DFT results

| compound | symmetry | case | method | remark | result | measured |
|---|---|---|---|---|---|---|
| tetradymite-type Sb₂SeTe₂ | R-3m | Mn_Sb center, on 1 of 14 sublattice sites | HSE06+D3(BJ) | doubtful | computed largest energy gap near the Fermi level 0.234 eV | undoped Sb2SeTe2 (R-3m): band gap = 0.34 eV (296 K, optical transmission) |
| majindeite (Mg₂Mo₃O₈) | - | vanadium-for-Mo substitution, on 1 of 6 sublattice sites | DSH | doubtful: the cells may differ in a second way, such as a distortion that only some of them made, so their differences needn't come from the stated change | computed largest energy gap near the Fermi level 1.427 eV; computed energy gap between occupied and unoccupied states 1.427 eV | - |
| Ba₂CN₂Br₂ | C2/m | - | HSE06 hybrid DFT | - | computed largest energy gap near the Fermi level 4.977 eV; computed energy gap between occupied and unoccupied states 4.977 eV | - |
| Hf3TiS4Se4 | - | Y substituting for Hf (site 2 of 3) in a sheet, 1 in 9 | N12 | - | computed largest energy gap near the Fermi level 0.402 eV; computed energy gap between occupied and unoccupied states 0.000 eV | - |
| SrBeSbH | P3m1 | Sn substituting for Sb, 1 in 9 | HSE06 hybrid DFT | - | computed largest energy gap near the Fermi level 1.006 eV; computed energy gap between occupied and unoccupied states 0.262 eV; net magnetic moment of the simulation cell (spin only) 1 μB; maximum atom-resolved spin moment 0.196 μB | - |
| Rb₂Sb₂SSe₃ | P1 | Bi_Se center (site 2 of 3), on 1 of 12 sublattice sites | r2SCAN0 | doubtful: the k-mesh, or the interpolation on it, may be too coarse | computed largest energy gap near the Fermi level 1.597 eV; computed energy gap between occupied and unoccupied states 1.597 eV | - |
| Al₆PAs₅ | C222 | neutral P_Al center (next to 3 As and 1 P), 48-atom supercell | HSE06 hybrid DFT | - | computed largest energy gap near the Fermi level 1.165 eV; computed energy gap between occupied and unoccupied states 0.669 eV | - |
| CdZn₃Se₃Te | R3m | Ga_Cd center, on 1 of 4 sublattice sites | r2SCAN+D3(BJ) | - | computed largest energy gap near the Fermi level 1.097 eV; computed energy gap between occupied and unoccupied states 0.000 eV | - |
| Ba₂TaN₃ | C2/c | P_N center (site 1 of 4), on 1 of 12 sublattice sites | DFT (PBEsol) | - | computed largest energy gap near the Fermi level 1.655 eV; computed energy gap between occupied and unoccupied states 1.655 eV | - |
| Ruddlesden–Popper Sr₄Ti₃O₁₀ | - | Ga_Ti center (site 2 of 2), doped with 16.7% gallium | DFT (PBEsol) | doubtful: the moment doesn't fit the electron count, so bands are partly filled on this k-mesh | computed largest energy gap near the Fermi level 1.835 eV; computed energy gap between occupied and unoccupied states 0.000 eV | Sr4Ti3O10 (I4/mmm): band gap = 3.39 eV (film, 49.3 nm, in the basal plane, ellipsometry and reflectivity) |
| gallium monoarsenide | - | Ti_Ga center, on 1 of 16 sublattice sites | MGGAC | - | computed largest energy gap near the Fermi level 0.962 eV; computed energy gap between occupied and unoccupied states 0.000 eV | undoped GaAs (cubic, F-43m): band gap = 1.4 eV (298 K) |
| MgInBr₃ | Pnma | neutral V_Mg center, 40-atom supercell | HSE06 hybrid DFT | - | computed largest energy gap near the Fermi level 1.897 eV; computed energy gap between occupied and unoccupied states 1.897 eV | - |
| BaLa₂ZnO₅ | I4/mcm | - | HSE06 hybrid DFT | - | computed largest energy gap near the Fermi level 4.652 eV; computed energy gap between occupied and unoccupied states 4.652 eV | optical gap = 4.7 eV (roughly, from a Tauc plot for an indirect gap, at an unstated temperature, by diffuse reflectance, on a powder) |
| Ga2AlBAs4 | Cm | neutral Al-on-B antisite, 48-atom cell | PBE0 | - | computed largest energy gap near the Fermi level 2.199 eV; computed energy gap between occupied and unoccupied states 2.199 eV | - |
| Pb₃ZnSTe₃ | Amm2 | - | HSE06 hybrid DFT | - | computed largest energy gap near the Fermi level 1.161 eV; computed energy gap between occupied and unoccupied states 1.161 eV | - |
| In₂Ga₄BP₇ | Cm | neutral Ga_In center (site 1 of 2), 28-atom supercell | DFT-LDA | - | computed largest energy gap near the Fermi level 0.819 eV; computed energy gap between occupied and unoccupied states 0.819 eV | - |
| 2H-WSe2 | P63/mmc | Ce substituting for W, 1 in 8 | DD-RSH-CAM | doubtful: the moment doesn't fit the electron count, so bands are partly filled on this k-mesh | computed largest energy gap near the Fermi level 0.514 eV; computed energy gap between occupied and unoccupied states 0.000 eV; net magnetic moment of the simulation cell (spin only) 1.5 μB; maximum atom-resolved spin moment 0.315 μB | undoped WSe2 (2H, P63/mmc): band gap = 1.2 eV |
| TlHgCl3 | Pnma | Cd substituting for Tl, 1 in 8 | r2SCAN meta-GGA | - | computed largest energy gap near the Fermi level 2.234 eV; computed energy gap between occupied and unoccupied states 0.000 eV | undoped TlHgCl3 (Pnma): band gap = 2.74 eV (single crystal, 292 K, optical absorption edge) |
| CdIn2O4 | I41/amd | - | r2SCANh | - | computed largest energy gap near the Fermi level 2.364 eV; computed energy gap between occupied and unoccupied states 2.364 eV | - |
| NaTl₂MnCl₆ | I4/m | neutral V_Cl center (next to 1 Mn), 30-atom supercell | HSE06 hybrid DFT | - | computed largest energy gap near the Fermi level 1.865 eV; computed energy gap between occupied and unoccupied states 0.954 eV; net magnetic moment of the simulation cell (spin only) 13 μB; maximum atom-resolved spin moment 4.487 μB | - |
| AgBGeO₄ | I-4 | - | HSE06 hybrid DFT | - | computed largest energy gap near the Fermi level 3.595 eV; computed energy gap between occupied and unoccupied states 3.595 eV | - |
| InSbSe3 | - | Pb substituting for In in a sheet, 14.3% Pb | HSE06 hybrid DFT | - | computed largest energy gap near the Fermi level 0.937 eV; net magnetic moment of the simulation cell (spin only) 1 μB; maximum atom-resolved spin moment 0.104 μB | - |
| SrCaU₂O₈ | P2/m | neutral V_O center (site 3 of 4), 24-atom supercell | HSE06 hybrid DFT | - | computed largest energy gap near the Fermi level 1.483 eV; computed energy gap between occupied and unoccupied states 0.550 eV; net magnetic moment of the simulation cell (spin only) 2 μB; maximum atom-resolved spin moment 0.801 μB | - |
| Ga6PAs5 | R3 | neutral P-on-Ga antisite (site 1 of 4), 24-atom cell | r2SCANh | - | computed largest energy gap near the Fermi level 0.439 eV; computed energy gap between occupied and unoccupied states 0.364 eV | - |
| K3LaBr6 | R-3 | Na substituting for K (site 1 of 2), 1 in 12 | HSE06 hybrid DFT | - | computed largest energy gap near the Fermi level 5.738 eV; computed energy gap between occupied and unoccupied states 5.738 eV | - |
| SrTa2O6 | Pnma | - | HISS | - | computed largest energy gap near the Fermi level 5.614 eV; computed energy gap between occupied and unoccupied states 5.614 eV | band gap = 4.4 eV (powder, diffuse-reflection absorption spectroscopy) |
| Na₄FeO₃ | Cc | - | GW (G0W0@r2SCAN) | - | computed largest energy gap near the Fermi level 1.341 eV; computed energy gap between occupied and unoccupied states 1.341 eV | - |
| Sc₂In₃GaN₆ | P3m1 | Hg_In center (site 1 of 3), on 1 of 9 sublattice sites | HSE06 hybrid DFT | - | computed largest energy gap near the Fermi level 1.671 eV; computed energy gap between occupied and unoccupied states 0.000 eV; net magnetic moment of the simulation cell (spin only) 1 μB; maximum atom-resolved spin moment 0.154 μB | - |
| calcite CaCO3 | R-3c | S substituting for O, 1 in 24 | B3LYP | - | computed largest energy gap near the Fermi level 5.961 eV; computed energy gap between occupied and unoccupied states 5.961 eV | - |
| LaY₃Sc₄O₁₂ | Pm | - | TPSSh | - | computed largest energy gap near the Fermi level 5.477 eV; computed energy gap between occupied and unoccupied states 5.477 eV | - |
| niobium oxide tribromide | P-42₁m | Cl_Br center (1-fold site), on 1 of 24 sublattice sites | M06-HF | - | computed largest energy gap near the Fermi level 8.906 eV; computed energy gap between occupied and unoccupied states 8.906 eV | - |
| calcium silicon nitride | I-42d | Sb_Si center, on 1 of 16 sublattice sites | r2SCAN meta-GGA | - | computed largest energy gap near the Fermi level 2.750 eV; computed energy gap between occupied and unoccupied states 0.521 eV | undoped CaSiN2 (orthorhombic, Pbca): optical gap = 4.16 eV (powder, diffuse reflection spectrum) |